Benchmark for GdCu(SeO3)2Cl (P-1)

Volume
- calculated, r²SCAN: 15.38 Å³/atom
- calculated, r2SCAN+U: 15.37 Å³/atom
- expt.: 15.25 Å³/atom (diffraction)